r²SCAN run on (310)-oriented GaBF4 surface [I-42m, No. 121] (remark: perhaps lowered by a distortion) finished: surface energy = 0.05 J/m2
derived from r2SCAN+rVV10, and from the RPA on the lowest face (on RPBE's orbitals, with r2SCAN+rVV10's relaxation) run on magnesium silicide [Fm-3m, No. 225] finished: Griffith toughness by the RPA = 0.414 MPa √m
r2SCAN+rVV10 run on dolomite CaMg(CO3)2 [R-3] finished: bulk modulus = 103 GPa; vs expt.: bulk modulus 94 GPa (single crystal, single-crystal X-ray compression)
the study of a defect in HSE06 (with r2SCAN+rVV10's lattice and size correction) run on skippenite (Bi2TeSe2) [R-3m], interstitial Te finished: defect's donor level by HSE06, below the conduction-band bottom = 0.53 eV, defect's deepest level by HSE06, from the nearer band edge = 0.53 eV
HSE run on CuC3H6S3I [P-1] finished: computed least direct gap = 2.38 eV
r²SCAN run on Ag2GaAlO4 [P2/m] finished: formation energy = -1.80 eV/atom
r²SCAN run on Al8Cu4Y [I4/mmm, No. 139] finished: mean energy of a set of vacancies = 0.54 eV
r²SCAN run on MoZrO4 [P-1, No. 2] finished: volume = 11.5 Å³/atom
DD-r2SCANH with spin-orbit coupling run on Hg3SbO7B [Pna21, No. 33] finished: computed band gap = 2.48 eV
r²SCAN run on Zr8O2N3 [C2/m], (221) surface finished: surface energy = 1.51 J/m2
HSE06 (on a learned potential's structures, which DFT didn't relax again where its forces were small, with any size correction from that potential's own relaxations, and in HSE06's lattice) run on VNbO4 [Pbcn, No. 60] (remark: here with no correction for the supercell's size) finished: migration barrier for interstitial Cu along the easiest path, by HSE06 = 0.774 eV
r²SCAN run on Cu2MgSnS4 [Pmn21] finished: computed least direct gap = 0.67 eV; vs expt.: Cu2MgSnS4 (I-42m): band gap 1.6 eV
GGA-PBEsol run on (100)-oriented NiCaGe2 surface [Cmcm, No. 63], no spin finished: surface energy = 1.10 J/m2
r2SCAN+rVV10 run on V2GdO4 [I41/amd, No. 141] (remark: the magnetic order is undecided) finished: largest atomic moment = 6.82 μB, magnetisation = 0.00 T, size of the spin polarisation at Fermi level = 0.00 %, lead of parallel spins over the best other order = -66 meV per magnetic atom
r²SCAN run on (113)-oriented GaTi2Ge3 surface [Amm2, No. 38] (remark: on the second side of (113), next to Ge and Ti) finished: barrier to splitting gaseous N2 in r2SCAN = 1.14 eV
r²SCAN run on (110)-oriented AlNiY2Ge5 surface [Amm2, No. 38], no spin finished: surface energy = 1.12 J/m2
DFT (HSE06) run on NiBi2O6 [P42/mnm, No. 136], start: HSE06 finished: band gap of the HSE06 run from which G0W0 starts = 0.63 eV
r2SCAN+rVV10 run on Co2PtNb4Se12 [C2/m], (20-1) surface, no spin finished: work function = 5.34 eV
HSE run on ordered CdSiAs0.5P1.5 [C2, No. 5] finished: formation energy = -0.25 eV/atom
r2SCAN+rVV10 run on Bi3LaTe6 [P21/m, No. 11], neutral tellurium monovacancy finished: change of the net moment by a vacancy = 0.00 μB
r2SCAN+rVV10 run on Mg2BaSb2 [P-3m1, No. 164] finished: formation energy = -0.96 eV/atom
r2SCAN+rVV10 run on HgAg2GeTe2S2 [C2, No. 5] finished: volume = 26.9 Å³/atom
HSE run on ordered ZnSnAs0.5P1.5 [C2, No. 5] finished: net magnetic moment = 0.00 μB/atom
GGA-PBEsol run on AlB2-type vanadium diboride finished: formation energy = -0.80 eV/atom; vs expt.: formation enthalpy -203.9 kJ/mol (hexagonal)